Simulation summary

| compound | symmetry | theory | remark | result |
|---|---|---|---|---|
| TaLaB$_4$ | P6/mmm, #191 | r2SCAN | - | mean Bader basin volume (La) 18.6 Å³; mean Bader basin volume (Ta) 11.5 Å³; mean Bader basin volume (B) 9.2 Å³ |
| NaRbSeO$_4$ | P6$_3$, #173 | r2SCAN | - | energy above hull 27 meV/atom; cohesive energy 3.74 eV/atom; density 3.16 g/cm³ |
| TaCrPtO$_6$ | P4$_2$nm, #102 | r2SCAN+U | - | volume 10.9 Å³ per atom |
| AuPt$_3$Ba$_2$Si$_4$ | P-4m2, #115 | r2SCAN | - | electrons per atom (filled shells, Si 3p) 3.0; band centre from the Fermi level (filled shells, Si 3p) -3.38 eV |
| PtLa$_2$Te | R-3m, #166 | r2SCAN+rVV10 | - | states at Fermi level with spin-orbit coupling 0.26 per eV per atom |
| Pt$_4$Pd$_7$Ru | P-3m1, #164 | r2SCAN | - | site moments (Ru) -0.11 μB |
| alpha-Cs$_3$Sb$_2$Cl$_9$ | P-3m1, #164 | r2SCAN+rVV10 | - | gap slope with pressure -98.2 meV/GPa; calculated gap slope with log volume 1.54 eV; calculated least direct gap slope with log volume 2.08 eV; hydrostatic bulk modulus 15.7 GPa |
| Na3ScCr2S6 | C2/m | r2SCAN | - | net moment 0.00 μB per atom |
| SnEu$_2$LaN | P4/mmm, #123 | r2SCAN+rVV10 | - | plasma frequency 0.96 eV; rms Fermi velocity 1.26 ×10⁵ m/s; resistivity times mean free path 96.9 ×10⁻¹⁶ Ω m²; lowest plasma frequency 0.81 eV; highest plasma frequency 1.02 eV; resistivity times mean free path along best axis 87.8 ×10⁻¹⁶ Ω m² |
| Ba2HfS4 | P21/m | HSE06 | - | calculated least direct gap 3.44 eV; calculated band gap with spin-orbit coupling 3.44 eV; calculated least direct gap with spin-orbit coupling 3.44 eV |
| CoMoHf$_2$ | P4/mmm, #123 | r2SCAN | - | interband ε2 (0.5 eV) 63; interband ε2 (0.75 eV) 57; interband ε2 (1 eV) 41; interband ε2 (1.25 eV) 30; interband ε2 (1.5 eV) 24; interband ε2 (2 eV) 19 |
| Zn$_2$Pt$_2$RhMgY$_3$ | Amm2, #38 | r2SCAN | - | elastic constant (C11) 133 GPa; elastic constant (C12) 87.3 GPa; elastic constant (C13) 89.0 GPa; elastic constant (C22) 142 GPa; elastic constant (C23) 71.8 GPa; elastic constant (C33) 142 GPa |
| Zr6C3ON2 | C2/m | r2SCAN | - | calculated band gap 0.00 eV |
| NaOH·4H$_2$O | C2, #5 | r2SCAN+rVV10 | - | energy above hull 0.0 meV/atom; cohesive energy 3.60 eV/atom; density 1.46 g/cm³ |
| Hf$_2$GeSb | P6$_3$/mmc, #194 | r2SCAN | - | mean Bader charge (Hf) 1.58 e; mean Bader charge (Ge) -1.81 e; mean Bader charge (Sb) -1.35 e |
| BaRhSn2Ge | I4mm | r2SCAN | - | interband ε2 (0.5 eV) 44; interband ε2 (0.75 eV) 50; interband ε2 (1 eV) 39; interband ε2 (1.25 eV) 36; interband ε2 (1.5 eV) 21; interband ε2 (2 eV) 15 |
| C$_{14}$H$_{18}$Cl$_2$N$_6$O$_6$Pd | P-1, #2 | r2SCAN+rVV10 | - | electron density of states mass 8.0 m_e; effective density of conduction states at 300 K 5.7e+20 per cm³; distance to the next conduction band 0.03 eV; hole mass 23 m_e; hole density of states mass 12 m_e; effective density of valence states at 300 K 1.1e+21 per cm³ |
| Ba4Rh3ZrO12 | R-3m | r2SCAN | - | mean Bader charge (Ba) 1.62 e; mean Bader charge (Rh) 1.54 e; mean Bader charge (Zr) 2.60 e; mean Bader charge (O) -1.14 e |
| Hg$_2$Ho | P6/mmm, #191 | r2SCAN | - | wavelength (dip in reflectance) 430 nm; reflectance (dip in reflectance) 45 % |
| Rb$_2$Cs$_3$H$_5$ | C2/m, #12 | r2SCAN+rVV10 | - | hole mass (at 9° from a) 0.95 m_e; hole mass (at 9° from the normal to the ab plane) 2.6 m_e; hole mass (along b) 11 m_e |
| Ga$_2$Ag$_2$Mg$_3$ | Immm, #71 | r2SCAN | - | permittivity at 633 nm (ε1) -18; permittivity at 633 nm (ε2) 31 |
| AgNpO$_5$Se | P-1, #2 | r2SCAN | One compound that might be among its lowest competing phases, Np3O4(SeO3)3 (from the Materials Project, space group Pbca, with 152 atoms in its primitive cell), went uncalculated, so the energy above the hull may be too low | energy above hull 0.0 meV/atom |
| Y6AgSi2S14 | P1 | r2SCAN | - | hole mass (at 22° from the normal to the ab plane) 2.3 m_e; hole mass (at 8° from [1−10]) 3.5 m_e; hole mass (at 30° from [11−1]) 14 m_e |
| Cr2SnGeO8 | C2/m | r2SCAN+U | - | nearest neighbours (Cr–O) 1.86 Å; nearest neighbours (Ge–O) 1.87 Å; nearest neighbours (Sn–O) 2.03 Å |